Computed values

ferberite (FeWO4) (space group P2/c); HSE06; spin moment of Fe: 3.43 μB; vs measured: ordered moment 4.75 μB (for Fe, at 30 K, by neutron diffraction, on a powder)
Fe3Al2Si3O12 (space group #230); LDA; spin moment of Fe: 3.40 μB